DFT results

Formula & Symmetry & Case & Method & Result & lab value \\
\hline
MgCd2Hg2Te5 & I-4m2 & +2% uniaxial strain parallel to [001] & TASK & calculated minimum direct band gap 0.997 eV & - \\
YLuC3N6 & R3 & lattice fixed to that of LuScC3N6 & DD-RSH-CAM & calculated minimum direct band gap 6.333 eV; median energy of optical transitions 9.751 eV & - \\
Ca3Ti2O7 & I4/mmm & - & hybrid DFT (HSE06) & calculated minimum direct band gap 3.852 eV & Ca3Ti2O7 (Cmc21): band gap 3.94 eV (single crystal, 300 K, optical absorption) \\
Hf4O4TeS3 & I4mm & - & LMBJ & calculated minimum direct band gap 2.002 eV & - \\